DFT results

Compound	Space group	System	Functional	Remark	Result	observed
Y₂MgCo₅B₂	P4/mbm, tetragonal	-	r2SCAN	-	ρλ product along the least favorable axis 29.1 ×10⁻¹⁶ Ω m²; transport spin polarisation 8 %	-
SrRh₆Ge₄	P6̄m2, hexagonal	-	r2SCAN	-	Vzz(Sr) -2.32 ×10²¹ V/m²; EFG asymmetry parameter η at the Sr site 0.00; Sr quadrupolar coupling constant CQ (absolute value) 17.1 MHz; highest ν_NQR(Sr) 2.85 MHz	-
Sc₄InN₃	P6₃/mmc, hexagonal	-	HSE06	-	bandgap calculated with spin–orbit coupling (SOC) 0.00 eV	-
Ni₂Cu₃Zn₃	P6̄2m, hexagonal	-	r2SCAN	-	Vzz(Ni) 0.39 ×10²¹ V/m²; EFG asymmetry parameter η at the Ni site 0.00; Ni quadrupolar coupling constant CQ (absolute value) 1.51 MHz; highest ν_NQR(Ni) 0.756 MHz; Vzz(Cu) 1.60 ×10²¹ V/m²; EFG asymmetry parameter η at the Cu site 0.57	-
NaNpCl6	C2/m	237Np Mössbauer spectrum	r²SCAN+rVV10	-	Np isomer shift δ (vs. NpAl₂) -26 mm/s	-
Cu₃VTeS₃	R3m, rhombohedral	-	r2SCAN	-	VB1–VB2 splitting 0.00 eV	-
Pd₂AsO₄	P1̄, triclinic	-	r2SCAN	-	logarithmic derivative of the magnetic moment with respect to volume 1.58; bulk modulus B 49.0 GPa	-
Ti₄W₂Ge₅	Ibam, orthorhombic	-	r2SCAN	-	plasma energy 2.33 eV; root-mean-square Fermi velocity 2.65 ×10⁵ m/s; ρ·λ 25.8 ×10⁻¹⁶ Ω m²; ωp,min 1.81 eV; max. plasma freq. 2.82 eV; resistivity–mean free path product along the best axis 19.4 ×10⁻¹⁶ Ω m²	-
CaLa₂Rh₂	P4/mbm, tetragonal	-	r2SCAN	-	spectral extent of optical hyperbolicity 0.00 eV; mean imaginary part of the interband dielectric function from 800 to 2500 nm 37	-
NaBa₄CuO₄(CO₃)₂	I4̄2m, tetragonal	-	r2SCAN	-	n(O 2p) per atom summed over filled states 5.0; DOS-weighted average of E − E_VBM over occupied O 2p states -2.88 eV	-
LiTiO₂	Fddd, orthorhombic	-	r²SCAN+U	-	maximum spin moment within an atomic sphere 0.65 μ_B	-
CoSi₄	I4/mmm, tetragonal	-	r2SCAN	-	Im ε_inter at ħω = 3 eV 19; Im ε_inter at ħω = 5 eV 15	-
MgCoZn12	C2/m	-	r2SCAN	metallic, and in good metals electrons carry most of the heat	B/G 2.27; speed of longitudinal sound waves 4.51 km s⁻¹; transverse wave speed cT 2.37 km s⁻¹; average speed of sound 2.65 km s⁻¹; T_Debye 326 K; minimum lattice thermal conductivity 0.88 W m⁻¹ K⁻¹	-
CaMgSi₂O₆	C2/c, monoclinic	-	r²SCAN + spin-orbit coupling	-	valence-band spin splitting 0.00 meV; linear spin-splitting coefficient for holes 0.00 eV Å; spin splitting ΔCB 0.00 meV; conduction-band spin-splitting coefficient α 0.00 eV Å	-
Ca₄AuGe₃	Pmm2, orthorhombic	-	r2SCAN	-	electronic density of states N(EF) with SO coupling 0.44 per eV per atom	-
BaPtAsO₆	P312, trigonal	-	r2SCAN	-	size of the spin moment per platinum atom with spin-orbit interaction included 0.28 μ_B; total spin magnetic moment with spin-orbit coupling 0.93 μB per formula unit	-
La₂Sb₂O₇	P1, triclinic	121Sb Mössbauer resonance	r2SCAN	-	average Mössbauer isomer shift (IS) referenced to InSb 1.81 mm/s	-
Sc₈P₄S₃	C2/m, monoclinic	-	r2SCAN	metallic, and in good metals electrons carry most of the heat	B/G 1.45; speed of longitudinal sound waves 7.35 km s⁻¹; transverse wave speed cT 4.41 km s⁻¹; average speed of sound 4.88 km s⁻¹; T_Debye 543 K; minimum lattice thermal conductivity 1.3 W m⁻¹ K⁻¹	-
SnNbS₂	P6̄m2, hexagonal	-	r2SCAN	-	average volume per atom 20.3 A^3/atom	SnNbS2 (P63/mmc): volume 20.78 Å³/atom (diffraction)
Na₂SeO₄	Cmcm, orthorhombic	-	r2SCAN	-	nearest-neighbour bond length d(Se–O) 1.64 angstrom; nearest-neighbour bond length d(Na–O) 2.29 angstrom	-
ordered K₀.₅Li₀.₅YCl₄	P2/m, monoclinic	-	HSE06	-	computed energy gap 5.53 eV	-
KAgAl₂Br₈	P3̄, trigonal	-	r²SCAN+rVV10	-	average net Bader charge per K atom 0.90 e; average net Bader charge per Ag atom 0.56 e; average net Bader charge per Al atom 2.36 e; average net Bader charge per Br atom -0.77 e	-
NbCo	Cmcm	-	r2SCAN	-	bulk modulus 191 GPa	-
NiRhIO₆	P3̄1c, trigonal	-	r2SCAN	-	spacing between the uppermost valence band and the next one of like spin 0.01 eV	-